Computed values

wilkmanite (Ni$_3$Se$_4$), +4.5% biaxial strain parallel to (010) / SevenNet-0 (machine-learned potential) / atomic volume 17.4 Å³ per atom [experimental value: unstrained Ni3Se4 (C2/m): volume 16.79 Å³/atom (diffraction)]
Zr$_2$CN (space group P4/mmm), ε_[001] = -1.5%, uniaxial / DFT-LDA / atomic volume 11.9 Å³ per atom
simple cubic Ge / r2SCAN meta-GGA / atomic volume 19.2 Å³ per atom [experimental value: Ge (Fd-3m): volume 22.63 Å³/atom (diffraction)]
WZrS$_3$Se (space group P3m1) / DFT-LDA / atomic volume 19.5 Å³ per atom
YNbO$_4$ (space group P2$_1$), -0.8% biaxial strain parallel to (100) / DFT (PBEsol) / atomic volume 11.6 Å³ per atom [experimental value: unstrained YNbO4 (C2/c): volume 12.36 Å³/atom (diffraction)]
Hf$_2$ZrC$_2$N (space group P$\bar{3}$m1) / DFT (PBE) / atomic volume 12.3 Å³ per atom
GeSnC (space group P3m1) / DFT-LDA / atomic volume 19.5 Å³ per atom
ScAlN$_2$ (space group R3m), at a pressure of 1.5 GPa / DFT (PBEsol) / atomic volume 12.2 Å³ per atom
AlAs / PBE+D3 / atomic volume 23.2 Å³ per atom [experimental value: volume 22.67 Å³/atom (diffraction)]
Ca2RuO4 (space group Cmce), +1.5% uniaxial strain along [010] / SevenNet-0 (machine-learned potential) / atomic volume 12.9 Å³ per atom [experimental value: unstrained Ca2RuO4 (Pbca): volume 12.69 Å³/atom (diffraction)]
K$_2$PbSnO$_3$ (space group C2), +1% biaxial strain parallel to (001) / DFT (PBEsol) / atomic volume 21.2 Å³ per atom
Sn$_2$Si$_3$ (space group Cm) / DFT (PBE) / atomic volume 26.4 Å³ per atom
γ-CuBr (space group F$\bar{4}$3m) / r2SCAN+D3(BJ) / atomic volume 22.3 Å³ per atom [experimental value: volume 23.09 Å³/atom (diffraction)]
Sb$_2$Te$_3$ (space group R$\bar{3}$m), -1% biaxial strain parallel to (0001) / PBE+D3(BJ) / atomic volume 31.2 Å³ per atom [experimental value: unstrained Sb2Te3 (R-3m): volume 31.24 Å³/atom (diffraction)]
GeHfO$_4$ (space group P6$_3$mc) / MACE-MPA-0 (machine-learned potential) / atomic volume 25.5 Å³ per atom [experimental value: GeHfO4 (I41/a): volume 10.34 Å³/atom (diffraction)]
Fe$_2$Ni (space group Fd$\bar{3}$m) / DFT (PBEsol) / atomic volume 11.1 Å³ per atom